DFT results

- Ca₂Mn₃O₅ (calcium manganese oxide) (space group Cmmm): PBE+U cell volume per atom 13.6 Å3/atom
- In5PAs4 (space group I-4m2): GFN1-xTB (tight binding) cell volume per atom 27.8 Å3/atom
- Ta₄AlC₃ MAX phase: DFT (PBE) cell volume per atom 12.9 Å3/atom [experiment: volume = 12.64 Å³/atom (293 K, diffraction)]
- yttrium nitride (YN) (space group P6₃/mmc): PET-MAD-S 1.6 (machine-learned potential) cell volume per atom 17.2 Å3/atom [experiment: YN (Fm-3m): volume = 14.65 Å³/atom (diffraction)]
- Sn₃SiC₂ (space group P3m1): rev-vdW-DF2 cell volume per atom 19.1 Å3/atom
- thallium bismuth selenide (TlBiSe₂) (space group R3̄m): PET-OMat-S (machine-learned potential) cell volume per atom 30.7 Å3/atom
- Na-Li-Ba-Bi compound NaLiBa₂Bi₂ (space group P6̄2m): DFT (PBE) cell volume per atom 36.1 Å3/atom
- Sr₃AsSb (space group Pm3̄m), at 2 GPa: PET-OMat-S (machine-learned potential) cell volume per atom 37.7 Å3/atom
- B2 TiRu (space group Pm-3m), at 4.5 GPa: MACE-MPA-0 (machine-learned potential) cell volume per atom 14.3 Å3/atom [experiment: TiRu (Pm-3m) at ambient pressure: volume = 14.47 Å³/atom (diffraction)]
- delafossite CuAlO2 (space group R-3m), -1.6% biaxial strain in the (0001) plane: PET-OMat-S (machine-learned potential) cell volume per atom 9.9 Å3/atom [experiment: unstrained CuAlO2 (R-3m): volume = 10.04 Å³/atom (diffraction)]
- Ba2ZrTiO6 (space group Fm-3m): DFT (PBEsol) cell volume per atom 13.5 Å3/atom
- ZrNb3O8 (space group C222): MACE-MPA-0 (machine-learned potential) cell volume per atom 13.3 Å3/atom